DFT results

Crystal, Symmetry, Case, Method, Remark, Result, expt.
beta-cristobalite silica, "I-42d, #122", biaxially strained by +1% in the (001) plane, HSE06@PBE, -, calculated energy band gap 7.5 eV, "unstrained SiO2 (amorphous, fused silica): band gap 9.0 eV (298 K)"
stannite-type copper manganese tin sulfide, -, -, optB86b-vdW, -, electronic density of states near the Fermi level (within about 0.2 eV) 0.154 states/eV per atom; spin polarization near EF 21.07 %; largest single-site spin moment (m_max) 3.984 μB, "ordered moment 4.28 μB (for Mn, at 2 K, by neutron diffraction, on a single crystal)"
Ba3PdMnO6, R-3c, -, PBE+U, -, net magnetic moment μ 0.5 μB/atom, -
K4MgNi3F12, "Im-3m, #229", -, PBE+U, -, largest single-site spin moment (m_max) 1.840 μB, -
HfTaSSe3, -, 2D form, DFT-PBEsol, -, unit-cell parameter a 3.528 angstrom; lattice parameter b 6.132 angstrom; average nearest-neighbor distance 2.535 angstrom; vertical distance between the top and bottom atoms 3.264 angstrom; smallest first-neighbour distance of sulfur 2.459 angstrom; longest S–neighbour distance in the first coordination sphere 2.507 angstrom, -
W3Ag, "Cmmm, #65", -, EAM (force field), -, mean atomic volume 17 Å³ per atom, -
RuAsP, "Pmn21, #31", -, DFT-PBE, -, bulk modulus 168 GPa, -
indium monoselenide, "P63/mmc, #194", -, DFT-PBE, -, electronic density of states near the Fermi level (within about 0.2 eV) 0.334 states/eV per atom, -
Sn2CSi5, "Cmm2, #35", at a pressure of 2 GPa, DFT-r2SCAN, -, mean atomic volume 20 Å³ per atom, -
TaWC, P3m1, -, SevenNet-l3i5 (machine-learned potential), -, bulk modulus 220 GPa, -
Cd2ZnO3, Imm2, -, SevenNet-0+D3(BJ) (machine-learned potential), -, formation energy from the elements -1.2 eV per atom, -
ZrW2Mo, P2/m, at 10 GPa, EAM (force field), -, mean atomic volume 16 Å³ per atom, -
Zr2VCo3Si3, "Amm2, #38", -, PET-OMat-S (machine-learned potential), -, VRH shear modulus G 87.07 GPa; Hill Young's modulus EH 223.1 GPa, -
GaAl2N3, "C222, #21", biaxially strained by +2% in the (100) plane, PBE0@PBE, -, calculated energy band gap 5.0 eV, "GaAl2N3 (alloy, P63mc): band gap 4.87 eV (film, optical transmittance and reflectance)"
Nb3MoS8, "Cm, #8", biaxially strained by +1.2% in the (100) plane, PBE+D3(BJ), -, mean atomic volume 18 Å³ per atom, -
Nd2CuO4, I4/mmm, -0.75% biaxial strain in the (001) plane, DFT-PBEsol, -, strain perpendicular to the (001) plane 0.468 %, -
Pt4SeS7, -, "2D form, biaxial in-plane strain ε = +0.5%", DFT-PBE, -, average electron effective mass 0.76 m0, -
TaMo3Se8, Imm2, -1% biaxial strain in the (010) plane, GFN1-xTB (tight binding), -, electronic density of states near the Fermi level (within about 0.4 eV) 0.307 states/eV per atom; ΔE vs. the undeformed cell 1.998 meV per atom; average in-plane stress (σxx + σyy)/2 (tensile > 0) -1.704 GPa, -
In2GeSiO7, "Cm, #8", -, RPBE+D3, -, calculated Eg (direct) 2.709 eV, -
PbGeSi14, "P-42m, #111", biaxially strained by -1% in the (100) plane, DFT-PBEsol, -, c-axis lattice parameter 10.95 angstrom; mass density 3.345 g/cm3; average nearest-neighbor distance 2.369 angstrom; smallest first-neighbour distance of germanium 2.375 angstrom; longest Ge–neighbour distance in the first coordination sphere 2.375 angstrom; strain perpendicular to the (100) plane 0.870 %, -
CaPtGa, "Pnma, #62", -1% strain applied along the [100] axis, DFT-PBEsol, -, mean atomic volume 19 Å³ per atom, unstrained CaPtGa (Pnma): volume 20.14 Å³/atom (diffraction)
indium oxide, "Pnma, #62", -, DFT-PBE, -, ΔE (vs. Ia-3 phase) 223.2 meV per atom, -
barium hafnium sulfide, "P4mm, #99", cell parameters taken from SrHfS3, HSE06@PBE, -, calculated Eg (direct) 1.994 eV, -
cesium, "Im-3m, #229", biaxially strained by +1.5% in the (111) plane, SevenNet-l3i5 (machine-learned potential), doubtful: the result may have an error that comes from the set-up or the analysis, ΔE vs. the undeformed cell 0.000 meV per atom; average in-plane stress (σxx + σyy)/2 (tensile > 0) 0.000 GPa, -
In3Al2BN6, "Cm, #8", -, DFT-PBEsol, doubtful: it includes the strain energy of another functional's geometry, formation energy from the elements -0.4 eV per atom, -
W3MoS4Se4, "Pmm2, #25", biaxially strained by -1% in the (010) plane, PET-OMat-S+D3(BJ) (machine-learned potential), -, ΔE vs. the undeformed cell 2.831 meV per atom; average in-plane stress (σxx + σyy)/2 (tensile > 0) -2.488 GPa, -
Zr4RuPt3Si4, "Pm, #6", +1% strain applied along the [010] axis, DFT-PBE, -, mean atomic volume 17 Å³ per atom, -
In4Ga3Sb6As, R3m, -, PET-OMat-S (machine-learned potential), -, mean atomic volume 33 Å³ per atom, -
lanthanum copper oxysulfide, "P4/nmm, #129", +3% strain applied along the [110] axis, DFT-PBEsol, -, ΔE vs. the undeformed cell 5.126 meV per atom; uniaxial stress (tension positive) 3.388 GPa, -
Ca3Cu8, "Im-3m, #229", -, DFT-PBEsol, -, mean atomic volume 16 Å³ per atom, -
SrMnS3, "P63mc, #186", -, MACE-MPA-0 (machine-learned potential), without LO-TO splitting, ω_max(Γ) 316 1/cm, -
TiSi3O8, "Cmmm, #65", -, PBE+U, -, mean atomic volume 9 Å³ per atom, -